Computed values

Task: estimate the r²SCAN+rVV10 result for NiPd3Se8 [C2/m].
Answer: average volume of nickel atoms by Bader partitioning 10.7 Å3, average volume of palladium atoms by Bader partitioning 15.8 Å3 and average volume of selenium atoms by Bader partitioning 21.9 Å3

Task: estimate the DFT (r2SCAN) result for La2 Rh7 [R$\bar{3}$m].
Answer: enthalpy of formation -0.48 eV per atom

Q: What does DFT (r2SCAN) give for As3 Ca2 Ni4 Sb1 [P$\bar{4}$m2]?
A: The dip position in the reflection spectrum is 480 nm and the R at the reflectance dip is 29 %.

Task: estimate the DFT (r2SCAN) result for Al1 Ge3 Mo12 [Pmmm].
Answer: ⟨q$_{Bader}$⟩(Mo) 0.06 e, ⟨q$_{Bader}$⟩(Al) 1.25 e and ⟨q$_{Bader}$⟩(Ge) -0.64 e

Q: What does DFT (r2SCAN) give for Cr1 Ir5 V2 [Pbam]?
A: The V-3d N(E$_F$) per eV per V atom is 0.66, the Cr-3d N(E$_F$) per eV per Cr atom is 0.41 and the Ir-5d N(E$_F$) per eV per Ir atom is 0.30.

Task: estimate the DFT (r2SCAN) result for Ti4CSb2P [P-3m1].
Answer: DOS(E$_F$) 0.68 per eV per atom

Task: estimate the r²SCAN+rVV10 result for Tl4Sn5Sb8Se24 [C2/m].
Answer: cell volume per atom 27.5 A^3/atom
As measured, it has a volume of 27.45 Å³/atom (293 K, diffraction).

Q: What does DFT (r2SCAN) give for PaPuGa6 [P-6m2]?
A: The ρλ figure of merit along the worst transport axis is 32.9 ×10⁻¹⁶ Ω m² and the transport spin polarization P$_t$ is -32 %.

Q: What does r²SCAN+rVV10 give for Br1 Cl4 Pb2 Tl1 [C2/m]?
A: The ⟨q$_{Bader}$⟩(Tl) is 0.74 e, the ⟨q$_{Bader}$⟩(Pb) is 1.33 e, the ⟨q$_{Bader}$⟩(Br) is -0.67 e and the ⟨q$_{Bader}$⟩(Cl) is -0.68 e.

Q: What does DFT (r2SCAN) give for K2 O9 Te4 [P2$_1$/c]?
A: The energy offset between the first and second valence bands is 0.00 eV.

Q: What does DFT (r2SCAN) give for Dy2 Mg1 Si2 [P4/mbm]?
A: The unscreened Drude plasma frequency ħω_p is 2.77 eV, the smallest principal value of unscreened ħω_p is 2.44 eV, the position of the lowest plasmon resonance is 14.85 eV, the percentage of solar radiation absorbed by an opaque slab is 53 %, the visible light transmission (VLT) through a 10 nm film is 23 % and the spectral extent of optical hyperbolicity is 0.00 eV.

Task: estimate the r²SCAN+U+rVV10 result for Cs2CaMnBr6 [P-3m1].
Answer: cell volume per atom 34.1 A^3/atom

Task: estimate the r²SCAN+U result for B2 Bi1 Mn1 O6 [P$\bar{1}$].
Answer: elastic modulus c$_{45}$ 2.9 GPa, elastic modulus c$_{46}$ -16.2 GPa and elastic modulus c$_{56}$ -26.9 GPa

Task: estimate the DFT (r2SCAN) result for GeV4S8 [F-43m].
Answer: largest spin magnetic moment in an atom-centered sphere 1.38 μ_B and energy difference E$_{non}$-AM − E$_{AM}$ between the most stable non-altermagnetic and altermagnetic orders -9.8 meV per magnetic atom
In the lab, it shows an ordered moment of 0.5 μB (for V, neutron diffraction).

Task: estimate the DFT (r2SCAN) result for Co2 Ga3 Ir1 [P4/mmm].
Answer: enthalpy of formation -0.27 eV per atom

Q: What does DFT (r2SCAN) give for Ga1 La2 Mg1 N1 [P4/mmm]?
A: The cell volume per atom is 22.8 A^3/atom.